Simulation summary

WC run on NbZrGeO6 in P3m1 finished: N(E) within ~0.2 eV of EF = 0.316 states/eV per atom
PBEsol run on TaZrCN in #156 finished: lowest zone-center optical phonon frequency (negative if imaginary) = 105.4 cm-1
GLLB-SC run on M'-type yttrium orthotantalate, (001) in-plane biaxial strain of -1.5% finished: calculated minimum direct band gap = 6.987 eV; vs experiment: unstrained YTaO4 (C2/c): optical gap 5.0 eV (single crystal, absorption edge from Tauc plots of polarized transmittance)
MACE-MPA-0 (machine-learned potential) run on Sr3HfTiO7 (strontium hafnium titanium oxide) in #107, +1.5% [001] uniaxial strain finished: mean atomic volume = 14.3 Å^3/atom
PET-MAD-S 1.6 (machine-learned potential) run on TaZrN2 (tantalum zirconium nitride) in #187 finished: lowest zone-center optical phonon frequency (negative if imaginary) = 152.9 cm-1
PBEsol run on Bi2Te3, sheet, +0.5% biaxial strain in its plane finished: electron affinity χ = 4.53 eV
PET-MAD-S 1.6 (machine-learned potential) run on intermetallic PtAg3 in #65 finished: mean atomic volume = 16.7 Å^3/atom
LDA run on ordered AlTe0.5Se0.5 in #160 finished: hole effective mass mh* harmonically averaged over directions = 0.305 m_e, GH = 16.81 GPa, E_VRH = 42.22 GPa, elastic stiffness coefficient c11 = 86.97 GPa, elastic stiffness coefficient c12 = 22.51 GPa
PBE run on δ-MoN in P63mc, -1% biaxial strain in the (0001) plane finished: mean atomic volume = 10.0 Å^3/atom; vs experiment: unstrained MoN (P63mc): volume 10.01 Å³/atom (diffraction)
GW (G0W0 from PBE) run on rock-salt LiCl in Fm-3m, -1.6% uniaxial strain along [001] finished: calculated minimum direct band gap = 9.100 eV; vs experiment: unstrained LiCl (Fm-3m): band gap 9.4 eV
revTPSS run on ZrNb2CN2 in I4/mmm, +3% biaxial strain in the (110) plane finished: N(E) within ~0.2 eV of EF = 0.424 states/eV per atom
vdW-DF-cx run on IrNiSi (iridium nickel silicide) in #216 finished: mean atomic volume = 14.0 Å^3/atom